With r2SCAN, we obtain for TaWO₄ in P4̄2₁m (uniaxially strained by -1.5% along [100]) a volume of 11.5 Å³/atom.
Calculations on BC8 Sn with r2SCAN yield a volume of 32.2 Å³/atom. In experiments on Sn (I41/amd), the volume is 27.06 Å³/atom (298 K, diffraction).
Calculations on ZnS in P63mc (+2% biaxial strain in the (0001) plane) with SevenNet-l3i5 (machine-learned potential) yield a volume of 20.8 Å³/atom. Measurements on unstrained ZnS (10-layer polytype, P63mc) find a volume of 19.76 Å³/atom (diffraction).
Calculations on NaLiTaNbO6 in R3 with SevenNet-l3i5+D3(BJ) (machine-learned potential) yield a volume of 11.5 Å³/atom.
Calculations on Fe₃Pt₂Pd₃ in P4̄m2 with PET-OMat-S (machine-learned potential) yield a volume of 14.3 Å³/atom.
With PET-OMat-S (machine-learned potential), we obtain for In₂AlP₃ in P3̄m1 a volume of 19.4 Å³/atom.
With LDA, we obtain for ordered Si₀.₁₂₅Ge₀.₈₇₅ in P4̄3m a volume of 21.5 Å³/atom.
With LDA, we obtain for ordered CuIn₀.₅Al₀.₅Se₂ in P3̄m1 (uniaxially strained by +2.25% along [112̄0]) a volume of 23.5 Å³/atom.
Calculations on Pb₂OSe in P4̄m2 with LDA yield a volume of 22.4 Å³/atom.
With PBE, we obtain for ZrW₅N₆ in P3̄1m (uniaxially strained by -0.5% along [11̄00]) a volume of 10.5 Å³/atom.
With MACE-MPA-0 (machine-learned potential), we obtain for RuPdSi4 in R-3m (+1% biaxial strain in the (0001) plane) (remark: doubtful: it relaxed to a cell whose proportions differ from the given one's by over 8%) a volume of 15.9 Å³/atom.
Calculations on Ga2NP in P3m1 with revTPSS yield a volume of 15.7 Å³/atom.
Calculations on SnO2 in Fd-3m (at 1.5 GPa) with WC yield a volume of 28.1 Å³/atom. In experiments on SnO2 (P42/mnm) at ambient pressure, the volume is 11.91 Å³/atom (diffraction).
With PBE, we obtain for BaPbPI in Pmm2 (at p = 1 GPa) a volume of 46.1 Å³/atom.
With CHGNet 0.3.0 (machine-learned potential), we obtain for Rb₂PtC₂ in P3̄m1 a volume of 26.5 Å³/atom. Experiment gives it a volume of 26.08 Å³/atom (diffraction).
With LDA, we obtain for VN in P63/mmc a volume of 8.2 Å³/atom. As measured, VN (Fm-3m) has a volume of 8.82 Å³/atom (293 K, diffraction).